Simulation summary

Measurements on undoped Sb2S3 (Pnma) find a band gap of 1.63 eV (300 K, direct). We ran B3PW91 on a Mn substitutional on Sb (Mn_Sb) (5-fold site) in stibnite antimony trisulfide in Pnma, orthorhombic (1 out of 16) (remark: doubtful) and found that its computed widest gap near the Fermi level is 1.198 eV.
Measurements on MoO3 (Pnma) find a band gap of 2.9 eV. When ε-molybdenum trioxide is calculated with TASK, the computed widest gap near the Fermi level is 2.665 eV and the computed gap between filled and empty levels is 2.665 eV.
We ran SOGGA on Na substituting for Sr in SrBi2O4 in C2/m (1 in 4) and found that its computed widest gap near the Fermi level is 2.358 eV and its computed gap between filled and empty levels is 0.178 eV.
When M-type lutetium tantalate is calculated with HSE12s, the computed widest gap near the Fermi level is 6.041 eV and the computed gap between filled and empty levels is 6.041 eV.
When As substituting for Nb in KNbO3 in Pm (1 in 6) is calculated with DFT (PBEsol), the computed widest gap near the Fermi level is 1.920 eV and the computed gap between filled and empty levels is 1.920 eV.
We ran r2SCAN+D3(BJ)-ATM on SrZrGe2O7 in C2 and found that its computed widest gap near the Fermi level is 4.694 eV and its computed gap between filled and empty levels is 4.694 eV.
We ran PBE0-1/3 on Fr₃MnO₄ in Imm2, orthorhombic (remark: doubtful: the step to a band edge, which was taken from another method's bands, may not hold here) and found that its computed widest gap near the Fermi level is 4.951 eV and its computed gap between filled and empty levels is 4.951 eV.
As measured, BaPdI4O12 (P1) has a band gap of 1.97 eV (UV-vis diffuse reflectance). We ran r2SCAN+D3(BJ) on BaPdI₄O₁₂ in P1, triclinic and found that its computed widest gap near the Fermi level is 2.351 eV and its computed gap between filled and empty levels is 2.351 eV.
We ran hybrid DFT (HSE06) on a neutral Fr interstitial in FrK2NbO4 in I-42m (32-atom cell) and found that its computed widest gap near the Fermi level is 4.836 eV and its computed gap between filled and empty levels is 0.000 eV.
When a Se substitutional on Sb (Se_Sb) in GaAl₅As₅Sb in P3m1, trigonal (1 out of 4) is calculated with hybrid DFT (HSE06), the computed widest gap near the Fermi level is 1.352 eV and the computed gap between filled and empty levels is 0.000 eV.
When a Br substitutional on Cl (Br_Cl) in LiH₂OCl in Pmma, orthorhombic (1 out of 8) is calculated with DSH, the computed widest gap near the Fermi level is 8.530 eV and the computed gap between filled and empty levels is 8.530 eV.
As measured, undoped Hf3N4 (cubic (c-Hf3N4), I-43d) has a band gap of 1.8 eV. We ran hybrid DFT (HSE06) on Mn substituting for Hf in cubic Hf3N4 in I-43d (16.7% Mn) and found that its computed widest gap near the Fermi level is 1.013 eV, its computed gap between filled and empty levels is 1.013 eV, its net spin moment of the cell is 3 μB and its largest spin moment on one atom is 3.067 μB.
We ran DFT (PBEsol) on Cd substituting for Li (site 1 of 2) in Li2TaO3 in Fddd (12.5% Cd) and found that its computed widest gap near the Fermi level is 2.419 eV and its computed gap between filled and empty levels is 0.000 eV.
When a Bi substitutional on Te (Bi_Te) (next to 1 Ag, 1 Cu and 2 In) in Ag₃CuIn₄Te₈ in P4̄, tetragonal (1 out of 16) is calculated with r2SCAN+rVV10, the computed widest gap near the Fermi level is 0.280 eV and the computed gap between filled and empty levels is 0.000 eV.
Experiment gives Ca3SiO (Imma) a band gap of 0.87 eV (powder, diffuse reflectance). When Ca₃SiO in Imma, orthorhombic is calculated with HISS, the computed widest gap near the Fermi level is 0.764 eV and the computed gap between filled and empty levels is 0.764 eV.
Experiment gives undoped MgGeO3 (Pbca) an optical gap of 5.68 eV (polycrystal, 295 K, diffuse reflectance). We ran DD-RSH-CAM on a Ru substitutional on Mg (Ru_Mg) in magnesium metagermanate ilmenite (1 out of 8) and found that its computed widest gap near the Fermi level is 5.084 eV and its computed gap between filled and empty levels is 5.084 eV.
When Cd3Hg5Te8 in Cm is calculated with hybrid DFT (HSE06), the computed widest gap near the Fermi level is 0.396 eV and the computed gap between filled and empty levels is 0.396 eV.
When a Sb substitutional on Te (Sb_Te) (site 5 of 6) in MgCd₄ZnTe₆ in P3m1, trigonal (Sb doping level: 4.17%) is calculated with hybrid DFT (HSE06) (remark: doubtful), the computed widest gap near the Fermi level is 1.298 eV.
We ran hybrid DFT (HSE06) on monoclinic barium orthotitanate and found that its computed widest gap near the Fermi level is 5.760 eV and its computed gap between filled and empty levels is 5.760 eV.
In the lab, undoped ZnS (zincblende, F-43m) shows a band gap of 3.66 eV (300 K, direct). When a Ge substitutional on Zn (Ge_Zn) in sphalerite (zinc sulfide) (1 out of 16) is calculated with DFT (r2SCAN), the computed widest gap near the Fermi level is 1.702 eV and the computed gap between filled and empty levels is 1.702 eV.
We ran hybrid DFT (HSE06) on a Sn substitutional on Cd (Sn_Cd) in cadmium cyanamide in R3̄m, rhombohedral (1 out of 8) and found that its computed widest gap near the Fermi level is 2.745 eV and its computed gap between filled and empty levels is 2.745 eV.
When NaAgF₆ in R3̄, rhombohedral is calculated with DFT (r2SCAN), the computed widest gap near the Fermi level is 1.922 eV and the computed gap between filled and empty levels is 1.922 eV.
When Al substituting for Ga in H3GaNF3 in C2 (1 in 6) is calculated with DFT (PBEsol) (remark: doubtful: it relaxed to a cell whose proportions differ from the given one's by over 8%), the computed widest gap near the Fermi level is 5.535 eV and the computed gap between filled and empty levels is 5.535 eV.
As measured, InGaO3 (β-Ga2O3 type, C2/m) has a band gap of 3.3 eV (approximate). We ran hybrid DFT (HSE06) on hexagonal InGaO₃ in P6₃/mmc, hexagonal and found that its computed widest gap near the Fermi level is 3.300 eV and its computed gap between filled and empty levels is 3.300 eV.
We ran RS-DDH on 2H-barium nickelate in P6₃/mmc, hexagonal and found that its computed widest gap near the Fermi level is 3.471 eV and its computed gap between filled and empty levels is 3.471 eV.
When a K substitutional on Ca (K_Ca) (site 1 of 3) in Ca₅P₈ in C2/m, monoclinic (1 out of 10) is calculated with DFT (PBEsol), the computed widest gap near the Fermi level is 0.992 eV and the computed gap between filled and empty levels is 0.000 eV.
We ran hybrid DFT (HSE06) on a Si substitutional on Al (Si_Al) in Sc₃AlN₄ in P2/m, monoclinic (1 out of 4) and found that its computed widest gap near the Fermi level is 1.306 eV and its computed gap between filled and empty levels is 0.000 eV.
When a Te substitutional on Mo (Te_Mo) in strontium molybdate in C2/c, monoclinic (1 out of 4) is calculated with DFT (PBEsol) (remark: doubtful: it relaxed to a cell whose proportions differ from the given one's by over 8%), the computed widest gap near the Fermi level is 3.107 eV and the computed gap between filled and empty levels is 3.107 eV.
We ran DD-r2SCANH on a neutral Sn vacancy (site 3 of 3) in Sn4Ge4SSe7 in Pm (32-atom cell) and found that its computed widest gap near the Fermi level is 0.576 eV and its computed gap between filled and empty levels is 0.576 eV.
Experimentally, undoped LuVO4 (I41/amd) has a band gap of 3.87 eV (luminescence excitation spectra). When an Ir substitutional on Lu (Ir_Lu) in lutetium orthovanadate in C2/c, monoclinic (1 out of 4) is calculated with hybrid DFT (HSE06), the computed widest gap near the Fermi level is 2.686 eV and the computed gap between filled and empty levels is 2.686 eV.
When a neutral H vacancy (V_H) in Cu₂PtC₆N₈H₆ in P3̄m1, trigonal (69-atom simulation cell) is calculated with r2SCAN+D3(BJ), the computed widest gap near the Fermi level is 1.441 eV and the computed gap between filled and empty levels is 0.935 eV.
When a neutral Cl vacancy (V_Cl) in Al₂Te₂ClI in Cm, monoclinic (36-atom simulation cell) is calculated with MN15, the computed widest gap near the Fermi level is 2.823 eV, the computed gap between filled and empty levels is 2.823 eV, the net spin moment of the cell is 1 μB and the largest spin moment on one atom is 0.235 μB.